Computed values

PBE+U run on monoclinic Mg₂Nb₂VO₈ (C2/c) finished: lattice constant a = 19.33 Å, lattice constant b = 6.044 Å, lattice constant c = 5.211 Å, β of the conventional cell = 90.80 °
DFT (LDA) run on trigonal Co₂AlPb₂ (P3̄m1), (0001)-plane biaxial strain: -1% finished: lattice constant a = 3.952 Å, lattice constant c = 6.659 Å, density = 10.31 g/cm³, mean distance to the nearest neighbour = 2.499 Å, shortest distance from Al to its first shell of neighbours = 2.374 Å, longest distance from Al to its first shell of neighbours = 2.374 Å
DFT (r2SCAN) run on tetragonal GeSc₂Se₂Te₂ (I4̄m2), (001)-plane biaxial strain: -2% finished: lattice constant a = 5.667 Å, lattice constant c = 11.04 Å, density = 5.391 g/cm³, mean distance to the nearest neighbour = 2.776 Å, shortest distance from Te to its first shell of neighbours = 2.836 Å, longest distance from Te to its first shell of neighbours = 2.884 Å
DFT-PBE run on orthorhombic PtNiSi₂ (Pmc2₁), (010)-plane biaxial strain: +2.4% finished: lattice constant a = 3.584 Å, lattice constant b = 11.44 Å, lattice constant c = 5.531 Å, density = 9.083 g/cm³, mean distance to the nearest neighbour = 2.363 Å, shortest distance from Ni to its first shell of neighbours = 2.335 Å
DFT-PBEsol run on EuAgBi (P63/mmc) finished: lattice constant a = 4.861 Å, lattice constant c = 7.768 Å, density = 9.793 g/cm³, mean distance to the nearest neighbour = 3.009 Å, shortest distance from Bi to its first shell of neighbours = 2.807 Å, longest distance from Bi to its first shell of neighbours = 2.807 Å [measured: a = 4.877, c = 8.139 Å (diffraction)]
DFT-PBE run on tetragonal PtHgPb₄ (I422) finished: lattice constant a = 7.568 Å, lattice constant c = 5.689 Å, density = 12.48 g/cm³, mean distance to the nearest neighbour = 3.071 Å
PBE+U run on orthorhombic K₅VO₄ (Pmmn) finished: lattice constant a = 7.999 Å, lattice constant b = 8.366 Å, lattice constant c = 6.260 Å
DFT-PBEsol run on orthorhombic TiPtSi (Pnma), (001)-plane biaxial strain: +2% finished: lattice constant a = 6.428 Å, lattice constant b = 3.856 Å, lattice constant c = 7.225 Å, density = 10.05 g/cm³, mean distance to the nearest neighbour = 2.464 Å, shortest distance from Ti to its first shell of neighbours = 2.625 Å [measured: TiPtSi (Pnma): a = 6.335, b = 3.801, c = 7.336 Å (powder XRD, on the paper's own axes)]
PBE+D3(BJ) run on tetragonal ZnHgI₄ (P4̄m2), (001)-plane biaxial strain: +1.2% finished: lattice constant a = 4.309 Å, lattice constant c = 12.32 Å, density = 5.616 g/cm³, mean distance to the nearest neighbour = 2.743 Å, shortest distance from Zn to its first shell of neighbours = 2.657 Å, longest distance from Zn to its first shell of neighbours = 2.657 Å
r2SCAN+D3(BJ) run on trigonal Sn₂GeSe₆ (P3̄1m), (0001)-plane biaxial strain: +2.4% finished: lattice constant a = 6.654 Å, lattice constant c = 6.090 Å, density = 5.575 g/cm³, mean distance to the nearest neighbour = 2.635 Å, shortest distance from Sn to its first shell of neighbours = 2.729 Å, longest distance from Sn to its first shell of neighbours = 2.729 Å
DFT-PBE run on monoclinic SrAg₄PbO₄ (C2), (010)-plane biaxial strain: +3% finished: lattice constant a = 9.195 Å, lattice constant b = 8.572 Å, lattice constant c = 6.604 Å, density = 6.791 g/cm³, mean distance to the nearest neighbour = 2.155 Å, shortest distance from Ag to its first shell of neighbours = 2.096 Å
DFT-PBEsol run on TaNbO5 (P2/m) finished: lattice constant a = 5.650 Å, lattice constant b = 3.549 Å, lattice constant c = 12.01 Å, density = 4.881 g/cm³, mean distance to the nearest neighbour = 1.856 Å, β of the conventional cell = 90.01 °
DFT-PBE run on hexagonal ScCo₄Si (P6̄m2), (0001)-plane biaxial strain: +1.2% finished: lattice constant a = 4.947 Å, lattice constant c = 3.744 Å, density = 6.462 g/cm³, mean distance to the nearest neighbour = 2.438 Å, shortest distance from Co to its first shell of neighbours = 2.354 Å, longest distance from Co to its first shell of neighbours = 2.474 Å
DFT-PBE run on Pt2Au2CdGe (P-6m2), at 3 GPa finished: lattice constant a = 4.595 Å, lattice constant c = 5.590 Å, density = 15.75 g/cm³, mean distance to the nearest neighbour = 2.699 Å, shortest distance from Cd to its first shell of neighbours = 2.653 Å, longest distance from Cd to its first shell of neighbours = 2.998 Å
DFT-PBE run on InAl2N3 (Cm), -1.6% biaxial strain in the (100) plane finished: lattice constant a = 12.18 Å, lattice constant b = 3.202 Å, lattice constant c = 7.621 Å, density = 4.854 g/cm³, mean distance to the nearest neighbour = 1.931 Å, shortest distance from Al to its first shell of neighbours = 1.857 Å
DFT-PBEsol run on rhombohedral LaBiFe₂O₆ (R32), pressure: 7.5 GPa finished: lattice constant a = 5.385 Å, lattice constant c = 12.81 Å, density = 8.601 g/cm³, mean distance to the nearest neighbour = 2.005 Å, shortest distance from Fe to its first shell of neighbours = 1.902 Å, longest distance from Fe to its first shell of neighbours = 1.918 Å
DFT-PBEsol run on cubic VNiSi (F4̄3m) finished: lattice constant a = 5.420 Å, density = 5.744 g/cm³, mean distance to the nearest neighbour = 2.347 Å
rev-vdW-DF2 run on monoclinic BaMnAsCl (Cm), (001)-plane biaxial strain: +2.4% finished: lattice constant a = 7.629 Å, lattice constant b = 4.504 Å, lattice constant c = 6.907 Å, density = 4.235 g/cm³, mean distance to the nearest neighbour = 2.667 Å, shortest distance from As to its first shell of neighbours = 2.600 Å
DFT-PBE run on orthorhombic Mn₂In₃Pb₂ (Pnma) finished: lattice constant a = 9.475 Å, lattice constant b = 4.668 Å, lattice constant c = 15.13 Å
DFT-PBEsol run on monoclinic CoNi₃Si₈ (C2/m), +0.5% [010] uniaxial strain finished: lattice constant a = 12.55 Å, lattice constant b = 3.811 Å, lattice constant c = 6.530 Å, density = 4.969 g/cm³, mean distance to the nearest neighbour = 2.301 Å, shortest distance from Si to its first shell of neighbours = 2.287 Å
DFT-PBE run on Zr3O (R-3c), +1% uniaxial strain along [0001] finished: lattice constant a = 5.642 Å, lattice constant c = 15.79 Å, density = 6.632 g/cm³, mean distance to the nearest neighbour = 2.277 Å, shortest distance from Zr to its first shell of neighbours = 2.277 Å, longest distance from Zr to its first shell of neighbours = 2.277 Å [measured: unstrained Zr3O (R-3c): a = 5.63, c = 15.592 Å (diffraction)]
DFT-PBE run on monoclinic ScNbNi₂ (Pm) finished: lattice constant a = 3.053 Å, lattice constant b = 4.141 Å, lattice constant c = 5.085 Å, density = 6.895 g/cm³, mean distance to the nearest neighbour = 2.620 Å, β of the conventional cell = 107.0 °
DFT-PBE run on monoclinic Hf₃Zr₃CN₅ (Cm) finished: lattice constant a = 12.27 Å, lattice constant b = 3.189 Å, lattice constant c = 7.793 Å, density = 10.22 g/cm³, mean distance to the nearest neighbour = 2.276 Å, β of the conventional cell = 108.1 °
DFT-PBE run on cubic Fe₃Rh₂₀B₆ (Fm3̄m) finished: lattice constant a = 11.30 Å